DFT results

- lithium cobalt oxide Li₅Co₃O₈ [C2/m]: r2SCAN+U ρ 4.46 g cm⁻³, energy above the convex hull of competing phases 13 meV/atom
- La4Nb2N7 [P4/mmm]: DFT-r2SCAN ρ 6.72 g cm⁻³, energy above the convex hull of competing phases 33 meV/atom, E_coh 6.30 eV atom⁻¹, density of states at the Fermi level 0.14 per eV per atom
- Bi₃O₃(OH)S [P2₁/m]: r2SCAN+rVV10 net magnetization 0.00 Bohr magnetons per atom
- RhO₂H [Pnnm], ISPIN = 1: DFT-r2SCAN volume 8.2 A^3/atom
- Cs2Rb5In2Br9 [Amm2]: r2SCAN+rVV10 volume 43.7 A^3/atom
- Pt₅C₂O₂Cl₁₀ [Cm]: r2SCAN+D4 net magnetization 0.00 Bohr magnetons per atom
- indium sulfide InS [R3̄m]: r2SCAN+rVV10 shear modulus G 22.9 GPa, modulus of elasticity in tension 60.4 GPa
- NaScAs2O7 [C2]: DFT-r2SCAN volume 13.1 A^3/atom
- bismuth oxide BiO₂ [C2/c]: HSE06+D3 computed lowest direct bandgap 2.63 eV, ρ 9.78 g cm⁻³, energy above the convex hull of competing phases 8 meV/atom [experimental value: optical gap = 2.0 eV (at an unstated temperature)]
- Co3Ga [Fm-3m], transition: Curie: PBE linear response Weiss constant θ from linear-response Jij 1195 K, width of the magnon spectrum calculated by linear response 856 meV
- Heusler Ru₂MnGa: DFT-r2SCAN ρ 10.26 g cm⁻³, energy above the convex hull of competing phases -73 meV/atom, E_coh 5.00 eV atom⁻¹, density of states at the Fermi level 0.43 per eV per atom
- intermetallic Sc₄ZnGa [I422]: DFT-r2SCAN net magnetization 0.41 Bohr magnetons per atom
- MgAg2Sn [Fm-3m]: DFT-PBE heat of formation -0.09 eV atom⁻¹
- barium actinium tantalum oxide Ba₂AcTaO₆ [I4/m]: DFT-r2SCAN heat of formation -3.32 eV atom⁻¹
- LiZnN [Pnma]: r2SCAN+rVV10 heat of formation -0.38 eV atom⁻¹ [experimental value: LiZnN (F-43m): formation enthalpy = -137 kJ/mol, or -0.475 eV/atom (powder, high-temperature oxide melt drop solution calorimetry)]
- potassium iron palladium fluoride KFePdF₆ [P4₂/mmc]: r2SCAN+U ρ 3.83 g cm⁻³, energy above the convex hull of competing phases 32 meV/atom
- cadmium tin sulfide Cd₂SnS₄ [Imma]: r2SCAN+rVV10 net magnetization 0.00 Bohr magnetons per atom
- potassium manganese chromium sulfide K₂Mn₂CrS₄ [Ibam], transition: Néel: PBE force theorem paramagnetic Curie temperature θp (force theorem) -1809 K, magnon bandwidth W (force theorem) 208 meV, magnon velocity from the magnetic force theorem 41.2 km/s
- barium magnesium telluride BaMgTe₂ [R3̄m]: DFT-PBE net magnetization 0.00 Bohr magnetons per atom
- cadmium iridium selenide CdIr₂Se₄ [Fd3̄m], ISPIN = 1: DFT-r2SCAN shear modulus G 37 GPa, modulus of elasticity in tension 99 GPa
- Ag3Fe2O5 [C2/m]: r2SCAN+U heat of formation -0.95 eV atom⁻¹
- ruthenium niobium oxide RuNbO₄ [I4₁md]: DFT-r2SCAN volume 11.2 A^3/atom
- AlBAs₂ [I4̄2d]: DFT-HSE06 computed bandgap 1.46 eV
- ordered Rb₀.₅K₀.₅Cl [Fm3̄m]: DFT-r2SCAN heat of formation -2.19 eV atom⁻¹